## CaMnSi (P4/nmm, #129)
r2SCAN+rVV10 results
calculated band gap Eg: 0.00 eV

## Ag2Tl2AsCl (Pmn21), (100) surface, 9.2 Å film
DFT (PBEsol) results
calculated band gap Eg: 0.53 eV

## Li2H2SO5 (P21, #4)
PBE0@PBE results
calculated band gap Eg: 8.46 eV

## Al2AsP (P-4m2, #115)
GW (G₀W₀@PBE) results
calculated band gap Eg: 1.83 eV

## 1T-HfSe2
GLLB-SC results
calculated band gap Eg: 0.91 eV
measured: band gap = 1.0 eV (295 K, scanning tunnelling spectroscopy)

## MgO2 (R-3m, #166)
HSE06@PBE results
calculated band gap Eg: 4.70 eV
measured: MgO2 (Pa-3): optical gap = 4.41 eV (nanostructure, UV-Vis absorption)

## NaLi3H4 (Pm-3m, #221)
HSE06 hybrid DFT results
calculated band gap Eg: 4.51 eV

## BaSrZrTiO6 (F-43m, #216)
PBE0+D3(BJ) results
calculated band gap Eg: 4.71 eV

## Cu, (0001) film, about 14 Å thick, with Co for the outermost Cu
DFT (PBEsol) results
calculated band gap Eg: 0.00 eV

## Y2AlInN4 (Pmm2, #25)
WC results
calculated band gap Eg: 1.34 eV

## Al2CO (11-20) (P-6m2, #187), 6.9-Å-thick slab
HSE06@PBE results
calculated band gap Eg: 3.30 eV

## NaLaTe2 (R-3m), (10-10) surface, 6.6 Å film
vdW-DF-C09 results
calculated band gap Eg: 1.29 eV

## PbSn4 (1 0 0) (I-4m2, #119), 7.0-Å-thick slab
DFT (PBEsol) results
calculated band gap Eg: 0.00 eV

## orthorhombic PtSi
LDA (VWN) results
calculated band gap Eg: 0.00 eV
measured: band gap = 0 eV (B31, a metal, no gap)

## In2GaAs2Sb (0 1 0) (Cm, #8), 4.3-Å-thick slab
DFT (PBEsol) results
calculated band gap Eg: 1.27 eV

## Cu2Sb, (001) slab, ~12 Å thick
r2SCAN meta-GGA results
calculated band gap Eg: 0.00 eV